Calculated properties

With GGA-PBE, we obtain for hexagonal TbFe3NiC [P6/mmm, No. 191] a lattice constant a of 5.034 Å and a lattice constant c of 6.775 Å. Calculations on rhombohedral BiRuAl2O6 [R3, No. 146] with AM05 yield a density of states within about 0.2 eV of the Fermi level of 0.446 states/eV per atom, a spin polarisation near the Fermi level of -92.07 % and a largest spin moment on one atom of 0.762 μB. Calculations on tetragonal RbCdSb [P4/nmm, No. 129] with GGA-PBEsol yield a volume of 33.0 Å³ per atom. Calculations on rhombohedral HfSi4CGe4 [R3m, No. 160] with GGA-PBEsol yield an energy of formation of 0.34 eV per atom. With r²SCAN, we obtain for hexagonal YAg3Si2 [P6/mmm, No. 191] a calculated band gap of 0.00 eV. With MACE-MPA-0 (machine-learned potential), we obtain for tetragonal La2Cu2Ag [P4/mbm, No. 127] a bulk modulus of 54 GPa. With GGA-PBEsol, we obtain for orthorhombic lutetium tantalate [Pmn21, No. 31] (remark: without LO-TO splitting) a top optical phonon of 962 cm⁻¹. With rev-vdW-DF2, we obtain for InB2N3 [Fmm2] a density of 4.502 g/cm³, a mean distance to the nearest neighbour of 1.565 Å, a lattice constant a of 6.316 Å, a lattice constant b of 8.512 Å, a lattice constant c of 4.898 Å and a mean distance from the In site to its 3 nearest neighbours of 2.042 Å. In the lab, MnTiO3 (I, R-3) shows an ordered moment of 4.55 μB (for Mn, neutron diffraction). Calculations on orthorhombic manganese titanate [Imma, No. 74] with DFT-LDA (remark: not the ground state) yield a largest spin moment on one atom of 4.657 μB. Calculations on cubic dipotassium sodium hexafluoroaluminate [Fm-3m, No. 225] ((111) biaxial strain, ε_∥ = +1.5%, ε_⊥ = 0) with GGA-PBE yield a static permittivity of 8.3. Calculations on trigonal Cd2ZnCl6 [P-3m1, No. 164] with r2SCAN+D3(BJ) yield a lattice constant a of 3.725 Å, a lattice constant c of 17.50 Å, a density of 3.970 g/cm³, a mean distance to the nearest neighbour of 2.583 Å, a shortest distance from Cl to its first shell of neighbours of 2.507 Å and a longest distance from Cl to its first shell of neighbours of 2.621 Å. Calculations on K3CoF6 [Fm-3m] (+3% biaxial strain in the (001) plane) with GGA-PBEsol yield a volume of 17.4 Å³ per atom. Calculations on LiSbS3 [R3c] with GGA-PBE yield an energy of formation of -0.35 eV per atom. Calculations on cubic LuCu2Li [Fm-3m, No. 225] (same cell size and shape as LuCu2In) with PBE+D3(BJ) yield a density of states within about 0.2 eV of the Fermi level of 0.686 states/eV per atom and a mean Fermi velocity of 5.442 10⁵ m/s. Calculations on tetragonal Na3VF7 [P4/mbm, No. 127] with PBE+U yield a lattice constant a of 7.675 Å and a lattice constant c of 5.235 Å. With GGA-PBEsol, we obtain for orthorhombic Au12Sn3Sb [Pmm2, No. 25] a density of states within about 0.4 eV of the Fermi level of 0.285 states/eV per atom. Calculations on tetragonal ordered Ca0.5Sr0.5TiO3 [P4/mmm, No. 123] (P = 3 GPa) with r²SCAN yield a lattice constant a of 3.867 Å, a lattice constant c of 7.730 Å, a density of 4.589 g/cm³, a mean distance to the nearest neighbour of 2.085 Å, a shortest distance from O to its first shell of neighbours of 1.909 Å and a longest distance from O to its first shell of neighbours of 1.956 Å. Calculations on cubic Hf2CN [Fd-3m, No. 227] with GGA-PBE (remark: doubtful: it includes the strain energy of another functional's geometry) yield an energy of formation of -1.42 eV per atom. With GGA-PBE, we obtain for tetragonal CoNi6Cu [P4/mmm, No. 123] a net moment of 0.65 μB per atom. With rSCAN, we obtain for tetragonal Mn5Fe3 [I4/mmm, No. 139] (remark: doubtful) a density of states within about 0.2 eV of the Fermi level of 1.435 states/eV per atom. Calculations on orthorhombic Mn2RuPtSb2 [Pmn21, No. 31] with optB88-vdW (remark: doubtful: it includes the strain energy of another functional's geometry) yield an energy of formation of 0.06 eV per atom. With GGA-PBE, we obtain for MnP-type FeAs [Pnma] (+3.6% shear strain between [001] and [100]) a net moment of 0.00 μB per atom. Calculations on rhombohedral Na2BiSbO6 [R3, No. 146] ((0001) plane strained biaxially by -0.5%) with r²SCAN yield a volume of 13.5 Å³ per atom. With r²SCAN, we obtain for Sr2SnTiO6 [P4/mmm] (remark: doubtful) a mean electron mass of 0.70 electron masses. With GFN1-xTB (tight binding), we obtain for rhombohedral ordered SnSi2.5Ge2.5C [R3m, No. 160] a density of states within about 0.4 eV of the Fermi level of 0.149 states/eV per atom. Calculations on rhombohedral antimony arsenide [R3m, No. 160] (+1.5% shear deformation between [11-20] and [0001]) with DFT-LDA (remark: without LO-TO splitting) yield a top optical phonon of 178 cm⁻¹. With r²SCAN, we obtain for Ta2S5 [I4/mmm] a density of states within about 0.2 eV of the Fermi level of 0.411 states/eV per atom and an energy relative to the C2/m structure of 196.0 meV/atom. Measurements on TiZrTe4 (P2/m) find c = 6.55 Å (X-ray diffraction, on the paper's own axes). Calculations on TiZrTe4 [P2/m] (-1.2% uniaxial strain along [010]) with rev-vdW-DF2 yield a lattice constant a of 6.598 Å, a lattice constant b of 3.792 Å, a lattice constant c of 6.706 Å, a density of 6.429 g/cm³, a mean distance to the nearest neighbour of 2.808 Å and a shortest distance from Ti to its first shell of neighbours of 2.783 Å. Calculations on hexagonal Ni6MoSi6 [P6/mmm, No. 191] with GGA-PBE yield a lattice constant a of 4.877 Å, a lattice constant c of 7.523 Å, a density of 6.607 g/cm³, a mean distance to the nearest neighbour of 2.376 Å, a shortest distance from Ni to its first shell of neighbours of 2.347 Å and a longest distance from Ni to its first shell of neighbours of 2.527 Å. Calculations on trigonal ordered K1.5Li0.5MnF4 [P-3m1, No. 164] with PBE+U yield a net moment of 0.71 μB per atom. Calculations on orthorhombic potassium niobate (+1.5% shear deformation between [100] and [010]) with PBE0 yield a calculated band gap of 4.08 eV. Calculations on SrBiSbO6 [P312] (at 20 GPa) with GGA-PBEsol (remark: without LO-TO splitting) yield a top optical phonon of 716 cm⁻¹.